DFT results

[DFT-PBE] SnGeC6 in P-42m: softest optical mode frequency at q = 0 (negative if unstable) = 205.4 1/cm
[EAM (force field)] sigma-Ta2Al in P4_2/mnm, +1% strain applied along the [110] axis: V/N = 18.2 Å³/atom
[DFT-PBE] ReGe2 in C2/m: V/N = 16.5 Å³/atom
[DFT (LDA)] CdHg5Te6 in C2: reciprocal of the direction-averaged inverse hole effective mass = 0.800 m0, VRH shear modulus G = 17.70 GPa, polycrystalline Young's modulus (Hill) = 45.53 GPa
[DFT-r2SCAN] HfTa2MoC4 in R3m, -3% strain applied along the [1-100] axis: mean transverse normal strain = 0.741 %
[PET-OMat-S (machine-learned potential)] Cu6InBi in Pmm2: VRH shear modulus G = 33.18 GPa, polycrystalline Young's modulus (Hill) = 88.62 GPa, Poisson's ratio (Voigt–Reuss–Hill average) = 0.335, vL (polycrystal) = 3.742 km s⁻¹, transverse acoustic velocity vT in polycrystalline form = 1.863 km s⁻¹, θD from the mean sound velocity = 250.6 K
[DFT-r2SCAN] rutile GeO2 in P42/mnm: reciprocal of the direction-averaged inverse hole effective mass = 1.302 m0
[DFT-PBEsol] B2 GaRu in Pm-3m: enthalpy of formation = -0.32 eV atom⁻¹ [experiment: formation enthalpy = -70.8 kJ/mol (powder, high-temperature direct synthesis calorimetry)]
[DFT-PBE] Zr2NTe in Pmm2, under biaxial strain of +3% in the (100) plane: mean density of states in a window of roughly ±0.2 eV centred on EF = 0.798 states/eV per atom, E_strain = 24.30 meV per atom, ⟨σ∥⟩ (tension positive) = 5.731 GPa
[GW (G0W0 from PBE)] pyrite-type tin dioxide: theoretical band gap = 1.17 eV [experiment: SnO2 (phase not stated): band gap = 3.5 eV (before swift heavy ion irradiation)]
[TPSS] SrPbSn2O6 in P4/mmm (remark: doubtful: it includes the strain energy of another functional's geometry): enthalpy of formation = -1.91 eV atom⁻¹
[DFT-PBEsol] MnNiP in P-62m, under biaxial strain of +1.6% in the (11-20) plane: magnetization M = 0.75 μB per atom